{"compound": "wurtzite InN", "space_group": "P63mc", "system": "(10-10) surface, 12.4 Å film", "method": "optB88-vdW", "E_vac − E_VBM [eV]": 5.27}
{"compound": "GeZr", "space_group": "Fm-3m, cubic", "system": "(001) slab, 10.8 Å thick", "method": "PBE", "remark": "doubtful: it includes the strain energy of another functional's geometry", "surface formation energy [J/m^2]": 0.84}
{"compound": "NaCl-type BaS", "system": "(110) slab, 13.3 Å thick", "method": "PBE", "E_vac − E_VBM [eV]": 3.69, "measured": "BaS (cubic, Fm-3m): ionisation energy = 4.9 eV (298 K, photoelectric threshold)"}
{"compound": "Ge5SiTa3", "space_group": "C2, monoclinic", "system": "neutral vacancy on the tantalum sublattice (next to 9 Ge and 1 Si), 27 atoms per supercell", "method": "PBE", "electronic DOS in a window of about ±0.4 eV centered on the Fermi energy [states/eV per atom]": 0.338}
{"compound": "NbO6RuSr2", "space_group": "I4/m, tetragonal", "system": "(100) slab, 5.6 Å thick", "method": "PBEsol", "⟨dNN⟩ [Å]": 1.991, "film thickness measured between the outermost atomic centers [Å]": 5.060, "minimum nearest-neighbour distance [Å]": 1.812}
{"compound": "MoS5SeW2", "space_group": "Cm, monoclinic", "method": "r2SCAN+D3(BJ)", "mean interlayer d-spacing [Å]": 6.251}
{"compound": "Cr2SbTe", "space_group": "P-6m2, hexagonal", "system": "(11-20) slab, 8.0 Å thick", "method": "HSEsol", "calculated energy gap [eV]": 0.00}
{"compound": "ordered Mg0.5Zn0.5O", "space_group": "Cm, monoclinic", "system": "(010) slab, 4.9 Å thick", "method": "PBEsol", "E_vac − E_VBM [eV]": 5.66}
{"compound": "rhombohedral Sb2Se3", "method": "HSE06", "remark": "doubtful: the step to a band edge, which was taken from another method's bands, may not hold here", "calculated energy separation between the highest filled and lowest empty states [eV]": 0.113}
{"compound": "rock salt SeSr", "space_group": "Fm-3m, cubic", "system": "(110) slab, 19.7 Å thick", "method": "PBEsol", "E_vac − E_VBM [eV]": 4.14}
{"compound": "tau-B6Co21Zr2", "method": "PBE", "length of lattice vector a [Å]": 10.56, "measured": "a = 10.582 Å (Cr23C6 type (tau))"}
{"compound": "Al2InN6Y3", "space_group": "P3m1, trigonal", "method": "PBEsol", "crystallographic density Dx [g/cm3]": 4.838, "⟨dNN⟩ [Å]": 2.057, "length of lattice vector a [Å]": 3.559, "unit-cell edge length c [Å]": 16.26, "mean bond length at the Al site for 4-fold coordination [Å]": 2.030, "mean bond length at the In site for 4-fold coordination [Å]": 2.160}
{"compound": "Ti5Si3C", "space_group": "P63/mcm", "system": "neutral C-on-Si antisite, 36-atom cell, from the pure elements", "method": "AM05", "remark": "doubtful: it includes the strain energy of another functional's geometry", "E_form [eV]": 2.27}
{"compound": "PbBi", "space_group": "P4/mmm", "system": "(110) surface, 7.5 Å film", "method": "r2SCAN+SOC", "surface formation energy [J/m^2]": 0.33}
{"compound": "wurtzite BeO", "space_group": "P63mc, hexagonal", "system": "(10-10) slab, 18.7 Å thick", "method": "r²SCAN", "remark": "doubtful: it includes the strain energy of another functional's geometry", "surface formation energy [J/m^2]": 1.53}
{"compound": "ordered Si0.5Sn0.5", "space_group": "R-3m, rhombohedral", "system": "gallium at the silicon position, 1 out of 14", "method": "PBEsol", "substitution energy E_sub [eV]": -0.80}
{"compound": "GaAl3O6", "space_group": "R-3", "system": "neutral Al vacancy (site 2 of 2), 40-atom cell", "method": "PBE", "total magnetization of the cell [μB]": 3, "largest single-site spin moment (m_max) [μB]": 0.419}
{"compound": "HgZn5S3Se3", "space_group": "P3m1", "system": "Al substituting for Zn (site 5 of 5), 20% Al", "method": "PBEsol", "calculated largest gap near EF [eV]": 0.365, "calculated energy separation between the highest filled and lowest empty states [eV]": 0.000}
{"compound": "CMo2N2Nb", "space_group": "P3m1, trigonal", "system": "phosphorus at the carbon position, 1 out of 4", "method": "PBE", "electronic DOS in a window of about ±0.4 eV centered on the Fermi energy [states/eV per atom]": 0.354}
{"compound": "ordered Ta0.375Nb0.625N", "space_group": "Pm, monoclinic", "system": "bismuth at the niobium position (site 1 of 5), 1 out of 10", "method": "PBE", "electronic DOS in a window of about ±0.4 eV centered on the Fermi energy [states/eV per atom]": 0.232}
{"compound": "AlN6Sc5", "space_group": "C2/m, monoclinic", "method": "PBE", "formation enthalpy [eV atom⁻¹]": -1.74}
{"compound": "wurtzite CdSe", "method": "LDA", "remark": "doubtful: it includes the strain energy of another functional's geometry", "formation enthalpy [eV atom⁻¹]": -0.53, "measured": "formation enthalpy = -144 kJ/mol, or -0.748 eV per atom (at 298 K, from vapour pressures and emf measurements)"}
{"compound": "rhombohedral Sb", "system": "lead at a substitutional site, 1 out of 32", "method": "PBEsol", "length of lattice vector a [Å]": 4.312, "unit-cell edge length c [Å]": 11.14, "average of the 6 shortest interatomic distances from the doping site [Å]": 3.141, "change in average atomic volume [%]": 0.398}
{"compound": "Cu3Ir", "space_group": "Pm-3m", "method": "PET-OMat-S (machine-learned potential)", "isotropic aggregate VS [km s⁻¹]": 2.025, "ΘD (elastic) [K]": 292.3}
{"compound": "GeSi5", "space_group": "Imm2, orthorhombic", "system": "(100) slab, slab thickness 7.8 Å, H-passivated", "method": "SCAN", "E_vac − E_VBM [eV]": 4.93}
{"compound": "As2In4PSb", "space_group": "R3m, rhombohedral", "system": "neutral vacancy on the arsenic sublattice (site 2 of 2), supercell size: 32 atoms, reference: pure elements", "method": "PBEsol", "remark": "doubtful: it includes the strain energy of another functional's geometry", "E_form [eV]": 2.47}
{"compound": "Al5As4Sb", "space_group": "R3m", "method": "PET-OMAD-S (machine-learned potential)", "remark": "without LO-TO splitting", "top zone-centre optical mode [cm-1]": 370}
{"compound": "N6NbTa2V3", "space_group": "P-6, hexagonal", "method": "PET-OMat-S (machine-learned potential)", "bulk modulus [GPa]": 297}
{"compound": "Fe2Ni3", "space_group": "Immm, orthorhombic", "method": "LDA", "net magnetic moment μ [Bohr magnetons per atom]": 1.41, "measured": "Fe0.4Ni0.6 (alloy, Fm-3m): saturation moment per atom = 1.5 μB (magnetisation)"}
{"compound": "LiOH", "space_group": "P4/nmm", "system": "sheet, 1 layer", "method": "PBE", "E_vac − E_VBM [eV]": 4.78}
{"compound": "GeSb2Se4", "system": "neutral vacancy on the selenium sublattice (site 2 of 4) in a sheet, 28 atoms per supercell", "method": "rev-vdW-DF2", "separation of the outermost nuclei along the surface normal [Å]": 10.48, "average outward displacement of the defect's nearest neighbors [Å]": -0.107, "maximum host-atom displacement [Å]": 0.152}
{"compound": "YVSi2", "space_group": "Pmc21", "system": "(010) surface, 16.1 Å film", "method": "PBE", "electronic DOS in a window of about ±0.2 eV centered on the Fermi energy [states/eV per atom]": 0.727}